formula & space group & system & theory & result & observed \\
\hline
Fe9Ti7Si2 & R-3m & transition: Curie & PBE force theorem, mean field & mean-field Curie temperature by the force theorem 1044 K & - \\
BiHgPd4Mg2 & P4/mmm & - & r2SCAN meta-GGA & density 10.54 g/cm³; energy above competing phases 64 meV/atom; cohesive energy 3.27 eV/atom; states at Fermi level 0.39 per eV per atom & - \\
aluminum chloride oxide & Pmmn & - & r2SCAN+D4 & net magnetic moment 0.00 μB/atom & - \\
Fe2CuNaSe4 & I-4 & - & r2SCAN+rVV10 & volume 23.1 Å³/atom & - \\
Co4CaB4 & P4_2/n & - & r2SCAN meta-GGA & density 5.90 g/cm³; cohesive energy 5.43 eV/atom; states at Fermi level 0.405 per eV per atom & - \\
ordered Cs0.5K0.5CaBi & Pmn2_1 & - & r2SCAN+rVV10 & volume 39.4 Å³/atom & - \\
CuAu-I-type PdMn & - & - & r2SCAN meta-GGA & calculated band gap 0.00 eV & - \\
Zn2SiS4 & I-42m & - & derived from the RPA on formation and cohesion (on PBEsol's orbitals) & formation energy per S atom by the RPA -1.57 eV & - \\
Mg3TeSe2 & Imm2 & - & an optimally tuned hybrid (PBE-based) & tuned share of exact exchange at short range 42.7 %; spread of the Wannier function that it's tuned on 2.81 Å² & - \\
Tl3BeF5 & Fm-3m & - & r2SCAN+rVV10 & density 7.27 g/cm³; energy above competing phases 40 meV/atom; cohesive energy 4.15 eV/atom & - \\
L10 ZnPt & - & - & r2SCAN meta-GGA & density 15.29 g/cm³; cohesive energy 4.21 eV/atom; states at Fermi level 0.21 per eV per atom & - \\
Cs2LiCrCl6 & P-3m1 & - & r2SCAN+U+rVV10 & formation energy -1.99 eV/atom & - \\
CoNb2 & I4/mcm & - & r2SCAN meta-GGA & volume 15.4 Å³/atom & - \\
IrOsMo & Ama2 & - & r2SCAN meta-GGA & mass that the first step takes up as Fe 11.7 % & - \\
BaSi2S5 & P31m & - & r2SCAN meta-GGA & net magnetic moment 0.00 μB/atom & - \\
Fe2Mn2Ba3O8 & P1 & - & a learned potential, which relaxed it where DFT didn't & volume, as a learned potential alone relaxes it 17.21 Å³ per atom; formation energy, as a learned potential alone relaxes it -2.290 eV per atom; energy above rivals, as a learned potential alone relaxes it 71 meV per atom & - \\
Y2NiSi2 & C2/m & - & r2SCAN meta-GGA & formation energy -0.86 eV/atom & - \\
lutetium orthoaluminate & R3c & - & DD-r2SCANH with spin-orbit coupling & calculated band gap 8.37 eV & - \\
sodium tetrachloroberyllate & Fd-3m & - & DFT (PBE) & volume 22.0 Å³/atom & - \\
Co3FeZr2 & R-3m & - & r2SCAN meta-GGA & volume 14.3 Å³/atom & - \\
ScMn2H4 & I41/a & - & r2SCAN meta-GGA & largest atomic moment 3.02 μB; magnetisation 0.00 T; size of the spin polarisation at Fermi level 0.0 %; lead of parallel spins over the best other order -33 meV per magnetic atom & - \\
Rb9Ni8O17 & P1 & - & r2SCAN+U & formation energy -1.18 eV/atom & - \\
CdCl2-type nickelous chloride & R-3m & - & r2SCAN+rVV10 & largest atomic moment 1.59 μB; magnetisation 0.00 T; lead of parallel spins over the best other order -2 meV per magnetic atom & ordered moment = 2.11 μB (for Ni) \\
Ca3N2 & R-3c & - & r2SCANh & formation energy -0.91 eV/atom & Ca3N2 (hexagonal): formation enthalpy = -432 kJ/mol \\
CoAgF5 & P2/m & - & r2SCAN+U & formation energy -1.77 eV/atom & - \\
W4VS8Cl2 & P-3m1 & - & r2SCAN+rVV10 & largest atomic moment 2.27 μB; magnetisation 0.00 T; lead of parallel spins over the best other order -297 meV per magnetic atom & - \\
AlSc2 & I4/mmm & non-spin-polarized & r2SCAN meta-GGA & volume 21.2 Å³/atom & - \\
Au2GdCa & Fm-3m & - & r2SCAN meta-GGA & net magnetic moment 0.00 μB/atom & - \\
Ti2As & I4/mmm & - & r2SCAN meta-GGA & net magnetic moment 0.00 μB/atom & - \\
CsLaTc2O6 & Fm-3m & - & r2SCAN+rVV10 & largest atomic moment 1.43 μB; magnetisation 0.00 T; lead of parallel spins over the best other order -407.1 meV per magnetic atom & - \\
α-SnO & P4/nmm & - & HSE06 hybrid DFT & calculated least direct gap 2.58 eV & smallest direct gap = 2.27 eV \\
CoKH3 & P6_3/mmc & - & r2SCAN meta-GGA & density 2.72 g/cm³; energy above competing phases 0 meV/atom; cohesive energy 2.75 eV/atom; states at Fermi level 0.06 per eV per atom & - \\